Within r²SCAN, tetragonal AlNaSi2O6 (P-4) is found to have an E_f of -2.9 eV/atom. As measured, AlNaSi2O6 (C2/c) has a formation enthalpy of -3030 kJ/mol (powder, 298.15 K, evaluated HF and molten-salt solution calorimetry).
Within r2SCAN+rVV10, antifluorite Rb2Se (Fm-3m) is found to have an E_f of -1.3 eV/atom.